Simulation summary

Task: estimate the evGW0@r²SCAN result for AlCuSc2O5 (space group P3m1, #156).
Answer: theoretical electronic band gap 1.5 eV

Q: What does HSE give for PdS2 (palladium disulfide) (space group Pnnm, #58) (+2.4% biaxial strain in the (100) plane)?
A: The theoretical electronic band gap is 0.0 eV.
Measurements on unstrained PdS2 (Pbca) find a band gap of 0.8 eV (powder, upper end of quoted experimental range 0.7-0.8 eV).

Q: What does DFT-LDA give for Ti2WTa3C6 (space group P-3m1, #164)?
A: The theoretical electronic band gap is 0.0 eV.

Q: What does HSE12s give for Si2CGe (space group Pmc21, #26)?
A: The theoretical electronic band gap is 0.0 eV.

Task: estimate the r²SCANh result for GaCuAs2Se6 (space group P-31c, #163).
Answer: theoretical electronic band gap 0.6 eV

Q: What does HSE give for SnO (tin monoxide) (space group Pnma, #62)?
A: The theoretical electronic band gap is 2.2 eV.
Experimentally, SnO (P4/nmm) has a band gap of 0.7 eV.

Q: What does PBEsol+DMFT give for Ca2Ni2O5 (space group P4/mmm) (+2.4% biaxial strain in the (110) plane)?
A: The theoretical electronic band gap is 0.0 eV.

Task: estimate the HSE result for Cd6S2Se3Te (space group Cm, #8).
Answer: theoretical electronic band gap 1.2 eV

Task: estimate the MS0 result for InSe (space group Pm-3m) (on the lattice of InTe).
Answer: theoretical electronic band gap 0.0 eV
Experiment gives unstrained InSe (phase not stated) a band gap of 1.3 eV (300 K).

Task: estimate the SCAN result for Cd2Mg3S2Te3 (space group Cm, #8).
Answer: theoretical electronic band gap 1.6 eV

Task: estimate the r²SCAN result for alpha-cristobalite germanium dioxide (+2% uniaxial strain along [100], other dimensions held).
Answer: theoretical electronic band gap 4.1 eV
Experiment gives unstrained GeO2 (amorphous) an optical gap of 5.63 eV.

Task: estimate the HSE result for GeBi2Se2Te2 (space group R-3m, #166) (at 2 GPa).
Answer: theoretical electronic band gap 0.0 eV

Q: What does B1WC give for Ag3AlGa2S6 (space group P31c) (+1.6% uniaxial strain along [11-20])?
A: The theoretical electronic band gap is 2.1 eV.

Task: estimate the HSE06+D3(BJ) result for CoAuCl3 (space group Cmc21, #36) (on the lattice of AgCoCl3).
Answer: theoretical electronic band gap 2.8 eV

Q: What does QSGW give for GeSiO4 (space group Cmmm) (on the lattice of SnSiO4)?
A: The theoretical electronic band gap is 4.8 eV.

Q: What does B1WC give for CdSe (cadmium selenide) (space group P63/mmc, #194) (remark: doubtful)?
A: The theoretical electronic band gap is 1.1 eV.
As measured, CdSe (P63mc) has a band gap of 1.7 eV (300 K).

Q: What does r²SCAN give for V2W2S5Te3 (space group Pm, #6) (-2.25% biaxial strain in the (100) plane)?
A: The theoretical electronic band gap is 0.0 eV.

Q: What does HSE give for α-niobium dioxide (space group I41/a, #88)?
A: The theoretical electronic band gap is 1.5 eV.
Experimentally, it has a band gap of 0.88 eV.

Q: What does GGA-PBEsol give for Cu2MgO3 (space group Pmmn, #59) (+1% uniaxial strain along [100])?
A: The theoretical electronic band gap is 0.0 eV.
Experimentally, unstrained Cu2MgO3 (Pmmn) has a band gap of 1.0 eV.

Task: estimate the evGW@r²SCAN result for SnLi8GeO8 (space group Amm2, #38) (+4.5% shear strain between [010] and [001]).
Answer: theoretical electronic band gap 6.8 eV

Q: What does DD-PBE0 give for PN2F5 (space group Immm, #71)?
A: The theoretical electronic band gap is 13.8 eV.

Q: What does HSE give for Ag3P11 (space group Cm)?
A: The theoretical electronic band gap is 1.5 eV.

Task: estimate the PBE0 result for La2Sn2O7 (lanthanum stannate) (space group Fd-3m, #227) (-1% uniaxial strain along [001]).
Answer: theoretical electronic band gap 5.1 eV
Experiment gives unstrained La2Sn2O7 (pyrochlore, Fd-3m) a band gap of 4.5 eV.

Task: estimate the r²SCAN+SOC result for InPt2 (space group Fm-3m, #225) (at 15 GPa).
Answer: theoretical electronic band gap 0.0 eV

Task: estimate the HSE result for PtIrBa2Se6 (space group Fm-3m, #225) (at 2 GPa).
Answer: theoretical electronic band gap 0.0 eV

Q: What does r²SCAN give for NiIr5 (space group Amm2, #38) (at 2 GPa)?
A: The theoretical electronic band gap is 0.0 eV.

Task: estimate the AK13 result for Be2Cd5S6Se (space group R3m, #160).
Answer: theoretical electronic band gap 2.9 eV

Q: What does HSE12s give for WSCl4 (tungsten thiotetrachloride) (space group P-1, #2)?
A: The theoretical electronic band gap is 2.8 eV.

Task: estimate the HSE result for CoMnV6 (space group Cmmm, #65) (+1.5% biaxial strain in the (010) plane, other dimensions held).
Answer: theoretical electronic band gap 0.0 eV

Q: What does sX-LDA give for BiLiBa (space group P63/mmc, #194) (+5.4% shear strain between [0001] and [1-100])?
A: The theoretical electronic band gap is 0.7 eV.

Q: What does HSE give for Mg5HgS4Se2 (space group P3m1) (-4.5% biaxial strain in the (11-20) plane, other dimensions held)?
A: The theoretical electronic band gap is 2.4 eV.

Task: estimate the GLLB-SC result for HfS3 (hafnium trisulfide) (space group P21/m, #11).
Answer: theoretical electronic band gap 2.0 eV
In experiments on it, the optical gap is 2.8 eV (ZrSe3 type, optical absorption).